Simulation summary

With DFT (PBEsol), we obtain for AlAgSiS₄ (#82) a conduction-band effective mass of 0.40 m_0.
Calculations on AlPd (#198) with DFT (PBEsol) yield a Poisson's ratio (Hill) of 0.312, a polycrystalline longitudinal sound velocity of 5.809 km s⁻¹, an isotropic aggregate VS of 3.037 km s⁻¹ and a Debye temperature from elastic constants of 417.1 K.
Calculations on ZnCrHf₂ (#123) with MACE-MPA-0 (machine-learned potential) yield an average volume per atom of 17.6 Å³/atom.
With r²SCAN+D3(BJ), we obtain for Ti4Se6TeS (P1) (on the lattice of Mo4Se6TeS) an electronic density of states near the Fermi level (within about 0.4 eV) of 0.304 states/eV per atom.
Calculations on 1T-NbS₂ with rev-vdW-DF2 yield an electronic density of states near the Fermi level (within about 0.2 eV) of 0.595 states/eV per atom and an average Fermi velocity of 4.461 10⁵ m/s.
With SevenNet-0 (machine-learned potential), we obtain for Sr2ZnPAs (Cmc21) (remark: without LO-TO splitting) a highest phonon wavenumber at q = 0 (without LO–TO splitting) of 221 cm^-1.
Calculations on ScTlSe2O8 (P-3m1) with DD-RSH-CAM yield a calculated lowest direct band-gap energy E_dir of 7.281 eV and a median optical transition energy E_med of 12.20 eV.
Calculations on MoPt4 (I4/mmm) with PBEsol+D3(BJ)-ATM yield an electronic density of states near the Fermi level (within about 0.2 eV) of 0.981 states/eV per atom.
Calculations on TaNb4N5 (R-3m) (at 3 GPa) with DFT (r2SCAN) yield an electronic density of states near the Fermi level (within about 0.2 eV) of 0.450 states/eV per atom.
Calculations on RhTlCs₂F₆ (#225) with WC yield a formation energy of -2.38 eV per atom.
Calculations on AuKH₃ (#139) with vdW-DF2 yield a wavenumber of the lowest-lying optical phonon at the Brillouin zone centre (negative if imaginary) of 56.54 cm^-1.
Calculations on Ba₄AsTe₃ (#221) with MS2 yield an electronic density of states near the Fermi level (within about 0.2 eV) of 0.656 states/eV per atom.
Calculations on Mg₂PAs₃ (#36) with DFT (PBEsol) yield a conduction-band effective mass of 0.42 m_0.
Calculations on Sn₂In₆Ag₂AuCu₅ (#42) with PET-OMAD-S (machine-learned potential) yield an average volume per atom of 18.7 Å³/atom.
With DFT (PBEsol), we obtain for AuPdSi₄ (#123) a mass density of 6.800 g cm⁻³, an average nearest-neighbor distance ⟨dNN⟩ of 2.519 Å, an a-axis lattice constant of 4.099 Å, a unit-cell edge length c of 6.041 Å and a mean bond length between the Si site and its 10 nearest neighbours of 2.782 Å.
With r²SCAN+rVV10, we obtain for CdPb₂O₂I₂ (#12) a bulk elastic modulus of 33 GPa.
With DFT (PBEsol), we obtain for SrGaSiH (P3m1) (remark: doubtful: two programs disagree under PBEsol) a directionally averaged hole effective mass (harmonic mean) of 0.406 m_0.
With DFT (PBEsol), we obtain for NbWCd₂N₄ (#187) (at 7.5 GPa) an electronic density of states near the Fermi level (within about 0.2 eV) of 0.340 states/eV per atom.
With SevenNet-l3i5 (machine-learned potential), we obtain for Mn5Co6Cd (Cmmm) an average volume per atom of 12.5 Å³/atom.
With DFT (r2SCAN), we obtain for beta-Li3TaO4 (C2/c) (remark: doubtful: the cell isn't fully relaxed) an average volume per atom of 9.3 Å³/atom. As measured, Li3TaO4 (C2/c) has a volume of 9.39 Å³/atom (diffraction).
Calculations on Ni₂Mn₃Cr (#38) (at 12 GPa) with SCAN yield an electronic density of states near the Fermi level (within about 0.2 eV) of 1.179 states/eV per atom.
Calculations on BiHfBa₂O₆ (#2) (-0.8% biaxial strain in the (010) plane) with DFT (r2SCAN) yield a calculated band gap of 0.00 eV.
Calculations on C40 VSi₂ (#180) (-2% uniaxial strain along [0001]) with DFT (r2SCAN) yield an average volume per atom of 12.3 Å³/atom. When unstrained VSi2 (P6422) is measured, the volume is 12.82 Å³/atom (diffraction).
With TPSS, we obtain for SnMg₂O₄ (#12) an average volume per atom of 11.6 Å³/atom.
Calculations on Sn₈AuAg (#21) with BEEF-vdW yield an average volume per atom of 27.4 Å³/atom.
Calculations on Zn₄RuMn (#71) with HSE12 (remark: not the ground state) yield an electronic density of states near the Fermi level (within about 0.2 eV) of 0.197 states/eV per atom, a near-EF spin polarization of -7.98 % and a largest atomic spin magnetic moment of 4.414 μ_B.
Calculations on Mo₂Ni₂Si₃Ge (#99) with DFT (r2SCAN) yield a formation energy of -0.08 eV per atom.
With PBEsol+DMFT, we obtain for RuCuZn2 (Fm-3m) a maximum dynamically screened moment of a d shell in the paramagnetic state of 0.086 μ_B, a largest instantaneous d-shell moment m_inst of 1.311 μ_B and a mass enhancement m*/m of 1.152.
Calculations on LuSbO₄ (#141) with HSE06+BSE yield a reflectance at 589 nm of 11.59 % and a refractive index at 589 nm of 2.032.
With hybrid DFT (HSE06), we obtain for Bi₄Hf₅ (#87) an electronic density of states near the Fermi level (within about 0.2 eV) of 0.724 states/eV per atom.
With MACE-MPA-0 (machine-learned potential), we obtain for Ir₂Au₃PtFe₂ (#47) (-0.8% biaxial strain in the (010) plane) an average volume per atom of 15.3 Å³/atom.
Calculations on MoP₂ (#36) (at 6 GPa) with HISS yield an electronic density of states near the Fermi level (within about 0.2 eV) of 0.106 states/eV per atom.